Benchmark for GdBi2O4Cl (P4/mmm)

Volume. Calculations give 17.61 Å³/atom with MACE-MPA-0 (machine-learned potential), 17.56 Å³/atom with DFT-PBE, 16.7 Å³/atom with r2SCAN+rVV10, 16.59 Å³/atom with DFT-PBEsol, 17.02 Å³/atom with DFT-r2SCAN, 17.01 Å³/atom with DFT-HSE06 and 16.98 Å³/atom with PBE0. Experiment gives 16.75 Å³/atom (diffraction).

Lattice constant a. Calculations give 3.867 Å with DFT-PBEsol. Experiment gives 3.876 Å (diffraction).

Lattice constant c. Calculations give 8.867 Å with DFT-PBEsol. In the lab it is 8.922 Å (diffraction).

Band gap. Calculations give 3.04 eV with PBE0, 2.35 eV with DFT-HSE06, 1.70 eV with r2SCAN+rVV10, 1.79 eV with DFT-r2SCAN, 0.77 eV with DFT-PBEsol, 0.74 eV with LDA (VWN), 1.22 eV with DFT-PBE, 0.73 eV with PBEsol+SOC and 2.17 eV with TASK. Measurements give 2.34 eV (powder, diffuse reflectance).